DFT results

At the r2SCAN meta-GGA level, the (110) surface of Sr2V3O9 in Cc shows a surface energy of 0.77 J/m^2. At the Boltzmann equation in r²SCAN+U, with Sr's mass set to 137.3 level, cubic BaSrNiWO6 in No. 216 (temperature: 300, mass of: Sr, mass: 137.3) (remark: without scattering by spins) shows a Tr(κph)/3 at T = 300 K from the phonon Boltzmann equation at the r2SCAN+U level, with one atomic species assigned a different mass of 1.95 W/m·K, a maximum directional κ_lat at T = 300 K from the phonon BTE with r²SCAN+U force constants and an artificial mass for one element of 1.95 W/m·K, a κ_lat along the lowest-conductivity axis (T = 300 K, BTE, r²SCAN+U, mass of one atomic species changed) of 1.95 W/m·K, a r²SCAN+U Boltzmann-transport phonon thermal conductivity anisotropy factor (maximum/minimum) at 300 K with one element's atomic mass altered of 1.00, a r2SCAN+U BTE mean phonon thermal conductivity κph at 300 K with no isotope disorder and the mass of one element substituted of 1.96 W/m·K and a κL along a at 300 K (r2SCAN+U BTE, one element's mass changed) of 1.95 W/m·K. At the r2SCAN meta-GGA level, orthorhombic HgZn3O4 in No. 31 shows a compression modulus of 134 GPa. At the r²SCAN+rVV10 level, tetragonal AgCuZnSnTe4 in No. 82 shows an E_form of -0.23 eV atom⁻¹. When Cs4Ti3S14 (C2/c) is measured, the volume is 26.74 Å³/atom (153 K, diffraction). At the r²SCAN+rVV10 level, Cs4Ti3S14 in C2/c shows a mean atomic volume of 26.8 Å3/atom. According to HSE06 hybrid DFT, Tl2MnCl4 in I4/mmm has a calculated Eg^dir of 4.47 eV. According to r²SCANh, rhombohedral KNdO2 in No. 166 has an E_form of -2.85 eV atom⁻¹. At the BEEF-vdW level, tetragonal Sr2Cu6P5 in No. 139 (compare: mixture) shows an energy of formation ΔEf at the BEEF-vdW level of -0.444 eV atom⁻¹, a σ(ΔEf) over the BEEF-vdW ensemble of 0.079 eV atom⁻¹, a spread of ΔE = E − E(competing-phase mixture) of 17 meV atom⁻¹ and an ensemble fraction with E < E(competing-phase mixture) of 40 %. According to r2SCAN meta-GGA, Nb2PdAl3 in P63/mmc has an E_form of -0.64 eV atom⁻¹. At the DD-RSH-CAM with spin-orbit coupling level, tetragonal Pb4Zr3TiO12 in No. 107 shows a calculated bandgap energy of 3.50 eV. According to r2SCAN meta-GGA, cubic YCu4Hg in No. 216 has a net magnetization of 0.00 Bohr magnetons per atom. According to r2SCAN meta-GGA, the cubic Cu2HfIn(211) surface in No. 225 has a surface energy of 1.67 J/m^2. At the r2SCAN meta-GGA level, the (001) surface of Cu2CdGeS4 in I-42m (remark: may be polar) shows a surface energy of 1.13 J/m^2. At the HSE06, on the structure from r²SCANh level, orthorhombic In4AsP3 in No. 38 shows an ion-clamped dielectric constant from the HSE06 hybrid functional of 9.64. At the r2SCAN meta-GGA level, cubic FeCo7 in No. 225 shows an imaginary part of the interband dielectric function averaged over 800–2500 nm of 29.9, an average 700–1350 nm optical absorption per particle volume for a small spherical nanoparticle in water of 4.2 μm² per μm³ and an average 400–700 nm optical absorption per particle volume for a small spherical nanoparticle in water of 15.2 μm² per μm³. At the r2SCAN meta-GGA level, Zr3TiZn4 in P4/mmm shows a shear modulus μ of 53 GPa and a Young's modulus E of 138 GPa.